Calculated properties

When BaLaHf2O6 (P4/mmm) is calculated with DFT-LDA (remark: doubtful: it includes the strain energy of another functional's geometry), the formation energy per atom is -3.6 eV per atom.
We ran DFT (r2SCAN) on RbZn2BO3Cl2 (R32) (under 1.5 GPa) and found that its a-axis lattice constant is 4.958 Å, its cell parameter along the c axis is 26.16 Å, its ρ_calc is 3.095 g/cm³, its average nearest-neighbor distance is 1.893 Å, its shortest O–neighbor distance in the first coordination shell is 1.371 Å and its longest O–X distance (X = first-shell neighbor) is 1.371 Å. As measured, RbZn2BO3Cl2 (R32) at ambient pressure has a = 4.961, c = 27.221 Å (single crystal, 293 K, single-crystal X-ray diffraction).
When TaCoRh (C2/m) (ε_biax = -0.5% in the (001) plane) is calculated with DFT (r2SCAN), the atomic volume is 14 A^3/atom.
We ran HISS on Na2MoO2S2 (C2/c) (remark: doubtful: it relaxed to a cell whose proportions differ from the given one's by over 8%) and found that its min. optical phonon freq. at Γ (imag. as negative) is 48.77 cm^-1.
When spinel MgV2O4 (Fd-3m) (ε_biax = +1% in the (001) plane) is calculated with PBEsol+SOC (remark: not the ground state), the mean density of states in a window of roughly ±0.4 eV centred on E_F is 0.638 states/eV per atom, the largest local spin magnetic moment μ_spin is 1.749 μB and the magnitude of the largest atomic orbital magnetic moment is 0.040 μB. In the lab, MgV2O4 (Fd-3m) shows an ordered moment of 0.47 μB (for V, the component along c, at a low temperature, by neutron diffraction, on a single crystal).
We ran HSE06+BSE on CdZnSc4O8 (F-43m) (constrained to the CdZnIn4O8 lattice) and found that its refractive index at 589 nm including excitonic effects is 2.139.
When MgTlO6I (P312) is calculated with M08-SO, the calculated minimum direct energy gap is 5.407 eV.
When GeSi2C2Sn (P3m1) is calculated with PET-OMat-S (machine-learned potential), the arithmetic mean of the Voigt and Reuss shear moduli is 65.25 GPa, the modulus of elasticity (Hill average) is 163.1 GPa, the C11 is 184.7 GPa, the C12 is 53.98 GPa, the C13 is 67.56 GPa and the C33 is 238.5 GPa.
When HfSn2O6 (P-31m) is calculated with DFT (PBEsol), the calculated minimum direct energy gap is 2.871 eV.
We ran DFT (r2SCAN) on RbK4CuO2Se (P4/mmm) and found that its calculated minimum direct energy gap is 1.482 eV.
When La2Rh (R-3m) (ε_biax = -1.6% in the (0001) plane) is calculated with PET-MAD-S 1.6 (machine-learned potential), the min. optical phonon freq. at Γ (imag. as negative) is 71.68 cm^-1.
When MgCd2ZnS4 (Pmm2) is calculated with DD-r2SCANH, the calculated band gap is 3.5 eV.
When MoPt2Au (P4/mmm) is calculated with DFT (r2SCAN), the mean density of states in a window of roughly ±0.2 eV centred on E_F is 0.623 states/eV per atom and the Fermi-surface average of v_F is 5.006 10⁵ m/s.
We ran DFT (PBEsol) on Bi4O4TeS (Cmmm) and found that its atomic volume is 19 A^3/atom.
When InGaAl4P2As4 (Cm) (ε_biax = +2% in the (100) plane) is calculated with DFT (PBEsol) (remark: doubtful), the direction-averaged optical dielectric constant is 10.41 and the n_∞ (orientational average) is 3.227.
We ran MACE-MPA-0 (machine-learned potential) on MgCu2SiSeTe3 (Cm) and found that its min. optical phonon freq. at Γ (imag. as negative) is 51.48 cm^-1.